| Compound | Symmetry | System | Theory | Remark | Highest-frequency Γ mode without LO–TO splitting [cm^-1] | experiment |
|---|---|---|---|---|---|---|
| AlO6ScY2 | No. 148 | -1.6% uniaxial strain along [0001] | DFT (PBEsol) | without LO-TO splitting | 724 | - |
| CuMg4S5 | No. 71 | - | MACE-MPA-0 (machine-learned potential) | without LO-TO splitting | 318 | - |
| AlInZnZr | No. 47 | - | PET-OMat-S (machine-learned potential) | without LO-TO splitting | 280 | - |
| AlPt2Ti | No. 123 | -3% biaxial strain in the (001) plane, other dimensions held | DFT (r2SCAN) | without LO-TO splitting | 392 | - |
| Cs2UO2Cl4 (cesium uranyl tetrachloride) | No. 12 | +1.5% biaxial strain in the (001) plane | DFT (r2SCAN) | without LO-TO splitting | 911 | unstrained Cs2UO2Cl4 (C2/m): highest zone-centre phonon 922 cm⁻¹ (infrared spectroscopy) |
| Ir2LaZn2 | No. 139 | - | MACE-MPA-0 (machine-learned potential) | without LO-TO splitting | 167 | - |
| IrAgCu2 | P2/m | - | MACE-MPA-0 (machine-learned potential) | without LO-TO splitting | 219 | - |
| GaMgPt6 | No. 123 | - | MACE-MPA-0 (machine-learned potential) | without LO-TO splitting | 264 | - |